First-principles data

KBa₇Sc₄Nb₄O₂₄ (No. 215) was studied in r2SCAN, where its bulk modulus equals 157 GPa. Within r2SCAN, the NiZnAs (101) surface (No. 111) (spin-paired calculation) is found to have a surface energy of 0.8 J/m2. Within HSE06, SrLaMgFeO₆ (No. 146) is found to have a calculated least direct gap of 2.37 eV. Within r2SCAN+rVV10, 3R-NbS2 (R3m) is found to have a bulk modulus of 51 GPa. When it is measured, the bulk modulus is 57 GPa (3-layer polytype, powder X-ray diffraction in a diamond anvil cell to 14 GPa). Within r2SCAN, LiHf₇Si₇Te₇ (No. 15) is found to have a density of 7.52 g/cm³, an energy above competing phases of 25 meV/atom, a cohesive energy of 5.10 eV/atom and a states at Fermi level of 0.25 per eV per atom. Within G0W0 with spin-orbit coupling, Sr4Zr3O10 (Pbca) is found to have a calculated band gap of 5.9 eV. ScAl₃O₆ (No. 146) was studied in HSE06, where its calculated least direct gap equals 7.21 eV. the Ba₂₀OTe₁₉ (001) surface (No. 2) was studied in r2SCAN (remark: on (001), next to Ba and O), where its energy of H2's fragments side by side in r2SCAN equals -0.72 eV. the CaCo₂Si₂ (105) surface (No. 139) (spin-paired calculation) was studied in r2SCAN, where its work function equals 3.3 eV. Ra₃Mo₂O₉ (No. 166) was studied in r2SCAN+U, where its bulk modulus equals 94 GPa. Within r2SCAN, the Ag₂Al₂TeS₃ (201̄) surface (No. 5) is found to have a surface energy of 0.4 J/m2. Within r2SCAN, TcSn15Ge31Si16S (P1) (remark: the magnetic order is undecided) is found to have a net magnetic moment of 0.0 μB/atom. MgCdAs₄ (No. 14) was studied in G0W0 with spin-orbit coupling, where its calculated band gap equals 0.9 eV. Ca₂CuSi₃ (No. 191) was studied in r2SCAN, where its density equals 3.12 g/cm³, its energy above competing phases equals 11 meV/atom, its cohesive energy equals 4.23 eV/atom and its states at Fermi level equals 0.22 per eV per atom. Within r2SCAN, the (001) surface of NaBiSiO5 (C2/c) (remark: may be polar) is found to have a surface energy of 1.0 J/m2. Within rev-vdW-DF2, PtSeCl (P2/c) (no spin) is found to have a density of 7.41 g/cm³.